Crystal & Space group & Method & Atomic volume [Å3/atom] & measured \\
\hline
SiP2N4S & P21 & r²SCAN+rVV10 & 12.9 & - \\
ScSi3N5 & Pnma & r2SCAN meta-GGA & 11.2 & - \\
rhombohedral Fe₆Ca₂O₁₁ & #166 & r2SCAN meta-GGA & 14.6 & - \\
orthorhombic TaSi & #63 & r2SCAN meta-GGA & 16.1 & - \\
monoclinic MoAu₄O₄ & #13 & r2SCAN meta-GGA & 14.9 & - \\
orthorhombic SnHgBaTe₄ & #23 & r²SCAN+rVV10 & 37.2 & - \\
cubic AuIrTa₆ & #200 & r2SCAN meta-GGA & 17.3 & - \\
Pt3S2 & Immm & r²SCAN+rVV10 & 17.5 & - \\
La2Co3 & Cmce & r2SCAN meta-GGA & 20.0 & volume = 19.59 Å³/atom (diffraction) \\
FeSc2RuTe6 & Pm & r²SCAN+rVV10 & 25.2 & - \\
orthorhombic Ni₂Se₃ & #59 & r²SCAN+rVV10 & 20.6 & - \\
tetragonal GaTh₂As & #141 & r²SCAN+rVV10 & 27.6 & - \\
Al2Nb8V5Te24 & R-3m & r²SCAN+rVV10 & 26.6 & - \\
monoclinic CuNiSc₂ & #11 & r2SCAN meta-GGA & 17.0 & - \\
tetragonal VMn₂O₆ & #136 & r²SCAN+U & 9.5 & - \\
Pd2O3 & Cmmm & r2SCAN meta-GGA & 11.4 & - \\
Cu3In2Sb4 & P3 & r²SCAN+rVV10 & 25.5 & - \\
hexagonal AgBaSb & #187 & r²SCAN+rVV10 & 31.4 & AgBaSb (P63/mmc): volume = 30.99 Å³/atom (diffraction) \\
InVO4 & Cmcm & r²SCAN+rVV10 & 13.3 & volume = 13.53 Å³/atom (diffraction) \\
orthorhombic Ag₂W₅Mg₃ & #74 & r2SCAN meta-GGA & 16.9 & - \\
CuNi4Se5 & R3m & r²SCAN+rVV10 & 16.6 & - \\
Mg2ZrCr & P4/nmm & r2SCAN meta-GGA & 20.4 & - \\
tetragonal Pd₂ZnSiO₅ & #129 & r2SCAN meta-GGA & 11.3 & - \\
trigonal ZnAg₃O₂ & #164 & r2SCAN meta-GGA & 13.1 & - \\